monoclinic Ni3Sn4 (C2/m), (100) in-plane biaxial strain of -3% by DFT (LDA) => DOS within ~0.2 eV of E_F 0.353 states/eV per atom, strain-induced change in total energy 21.51 meV per atom, average in-plane stress (σ_xx + σ_yy)/2 (tensile > 0) -6.891 GPa
tetragonal LuNbN2F2 (P-4m2) by DFT (PBE) (remark: doubtful) => effective mass of electrons 0.75 mₑ
PdAu (R-3m), -1% biaxial strain in the (10-10) plane by DFT (PBE) => DOS within ~0.2 eV of E_F 0.640 states/eV per atom, mean carrier speed at the Fermi energy 5.142 10⁵ m/s, strain-induced change in total energy 2.171 meV per atom, average in-plane stress (σ_xx + σ_yy)/2 (tensile > 0) -1.929 GPa
NiCu2 (I4/mmm) by MEAM (force field) (remark: without LO-TO splitting) => highest optical phonon frequency at Γ 242 cm^-1
tetragonal Cs2Sr2Cl3Br3 (P-4m2) by HSE06@PBE => calculated minimum direct band gap 5.827 eV
GST124, 2D form by HSE06@PBE => calculated band gap E_g 0.71 eV
Zr2Ir (I4/mcm), +1% biaxial strain in the (001) plane by PET-MAD-S 1.6 (machine-learned potential) => strain-induced change in total energy 3.745 meV per atom, average in-plane stress (σ_xx + σ_yy)/2 (tensile > 0) 2.900 GPa
orthorhombic ScB2P3 (Cmcm) by PET-OMat-S (machine-learned potential) => average volume per atom 14.3 Å³/atom
orthorhombic BaFe2S3 (Cmcm) by DFT (PBE) (remark: doubtful) => average volume per atom 20.2 Å³/atom; vs experimental value: volume 21.70 Å³/atom (diffraction)
rhombohedral bismuth ferrite (R3c) by TPSS (remark: doubtful) => effective mass of electrons 5.55 mₑ
trigonal Zn8S5Se3 (P3m1), ε_[1-100] = -2%, uniaxial by PET-OMat-S (machine-learned potential) => average volume per atom 21.3 Å³/atom
tetragonal YScN2 (P4/mmm), [001]–[110] shear strain: +3.6% by DFT (PBE) => mean nearest-neighbor separation 2.361 Å, shortest center-to-vertex distance in the N coordination polyhedron 2.361 Å, maximum first-shell N–neighbour separation r_max 2.368 Å
orthorhombic SnSi5 (Amm2), at the lattice parameters of GeSi5 by DFT (PBE) => mean nearest-neighbor separation 2.341 Å, Sn-site bond length averaged over the 4 nearest neighbours 2.558 Å
rhombohedral LaTlSSe (R3m) by DFT (PBE) => formation energy per atom -1.49 eV atom⁻¹
monoclinic Ga5AlPAs5 (Pm) by DFT (PBE) => hole effective mass (harmonic mean over directions) 0.092 mₑ
rhombohedral LaLuScAlO6 (R3) by DFT (r2SCAN) => crystallographic density D_x 6.283 g cm⁻³, mean nearest-neighbor separation 2.030 Å, unit cell dimension a 5.506 Å, unit cell dimension c 14.55 Å, La-site bond length averaged over the 6 nearest neighbours 2.564 Å